Computed values

AlGa₂NAs₂ (Imm2), uniaxial strain ε = +1.5% along [100] | SevenNet-l3i5 (machine-learned potential) | total energy per atom referenced to zero strain: 0.974 meV atom⁻¹ | σ (uniaxial, tension positive): 1.125 GPa
MgLaPdSi₂ (F222) | vdW-DF3-opt2 | cell volume per atom: 19.2 Å³ per atom
Pt₂Pd₂In (Immm) | PET-OMat-S (machine-learned potential) | cell volume per atom: 16.4 Å³ per atom
chalcopyrite CuInS₂, +3% (001) biaxial strain | evGW0@r2SCAN | calculated minimum direct energy gap: 0.422 eV; vs lab value: unstrained CuInS2 (chalcopyrite, I-42d): band gap = 1.5 eV
Ga₂AlAs₂P (Cm) | optPBE-vdW | electron band mass: 0.07 m_e
Hf₂Cu₃Ga (R3̄m) | r²SCAN | formation enthalpy: -0.25 eV per atom
Bi₄As₂Se₃S (Cm) | r²SCAN | lowest zone-center optical phonon frequency (negative if imaginary): 30.32 cm-1
PbB₂SnO₆ (R3̄), uniaxial strain ε = +1% along [0001] | PET-OMAD-S (machine-learned potential) | cell volume per atom: 12.1 Å³ per atom
NaLi₂AgI₄ (I4̄2m), uniaxial strain ε = -3% along [110] | HSE06 | calculated minimum direct energy gap: 4.159 eV
ZrMn2O6 (P-31m), at 5 GPa | LDA (remark: not the ground state) | total magnetic moment per atom: 0.67 Bohr magnetons per atom
SrZn2P2 (P-3m1) | r²SCAN | theoretical density: 4.539 g/cm³ | mean NN distance: 2.572 angstrom | lattice constant a: 4.081 angstrom | cell length c: 7.110 angstrom | mean distance d_avg of the 4 nearest atoms from the P site: 2.466 angstrom; vs lab value: a = 4.1 Å (powder, Guinier X-ray diffraction)
HgMg₃STe₃ (P3m1) | MACE-MPA-0 (machine-learned potential) | cell volume per atom: 32.2 Å³ per atom
CrSi₂ (P4/mmm) | PBEsol (remark: not the ground state) | bulk modulus B: 159 GPa; vs lab value: CrSi2 (P6222): bulk modulus = 172 GPa (single crystal)
Sc₃C₂ (P3̄m1) | r²SCAN | lattice constant a: 3.366 angstrom | cell length c: 8.485 angstrom | theoretical density: 3.169 g/cm³ | mean NN distance: 2.242 angstrom | shortest Sc–X distance (X in the first shell): 2.196 angstrom | maximum distance from Sc to its first-shell neighbors: 2.427 angstrom
ReVS₃Se (P3m1) | PBEsol+SOC | electronic density of states near the Fermi level (within about 0.2 eV): 0.849 states/eV per atom
Rb₂NaInF₆ (I4/m) | BLYP+D3(BJ) (remark: doubtful; without LO-TO splitting) | highest Γ-point phonon frequency: 489 cm-1
B2 TiCo (Pm3̄m) | PET-OMat-S (machine-learned potential) | cell volume per atom: 13.3 Å³ per atom
Ba₂BiSbO₅ (P2₁) | HSE06 | formation enthalpy: -1.98 eV per atom
CoSnF₆ (R3̄) | r²SCAN (remark: doubtful: two programs disagree under PBEsol) | lattice constant a: 5.170 angstrom; vs lab value: a = 5.21 Å (powder, uncertain last digit)
K₅PS (P4/mmm) | SCAN | formation enthalpy: -0.71 eV per atom
Al6Si5 (R-3c), -0.8% biaxial strain in the (0001) plane | r²SCAN | cell volume per atom: 19.0 Å³ per atom
LiLa2CuO2S2 (P-4m2), +1.6% biaxial strain in the (100) plane, other dimensions held | PBEsol | lowest zone-center optical phonon frequency (negative if imaginary): 62.10 cm-1 | average high-frequency dielectric constant: 6.491 | polarization-averaged long-wavelength refractive index: 2.548
Ca₄AsSeSCl (I4̄m2), uniaxial strain ε = +1% along [100] | r²SCAN (remark: without LO-TO splitting) | highest Γ-point phonon frequency: 230 cm-1
CsSn₄Bi₃ (P4/mmm) | LDA | formation enthalpy: -0.08 eV per atom
Ca₂V₂O₇ (C2/m) | r²SCAN | formation enthalpy: -3.02 eV per atom; vs lab value: Ca2V2O7 (P-1): formation enthalpy = -3083 kJ/mol (298 K, Kubaschewski's thermochemical tables)
Hf₂Sn (P6₃/mmc) | PBEsol (remark: doubtful) | electronic density of states near the Fermi level (within about 0.2 eV): 0.414 states/eV per atom
W₂MoB₂ (P4/mbm) | LDA | formation enthalpy: -0.35 eV per atom
Li2Ca2Br5Cl (P1) | PBEsol | cell volume per atom: 26.2 Å³ per atom
MgGe₄Se₅ (C2/m) | HSE06 | formation enthalpy: -0.38 eV per atom
SrCu₂F₆ (P3̄1m) | AK13 | total magnetic moment per atom: 0.22 Bohr magnetons per atom
La2Fe2O3S2 (I4/mmm) | HSE06 | maximum local spin moment: 3.498 μB; vs lab value: ordered moment = 3.3 μB (anti-Sr2MnO2Mn2Sb2 type, tetragonal, for Fe, 1.8 K, neutron powder diffraction)
TaRhCo (P63/mmc), -1.5% biaxial strain in the (0001) plane | PBEsol (remark: without LO-TO splitting) | highest Γ-point phonon frequency: 256 cm-1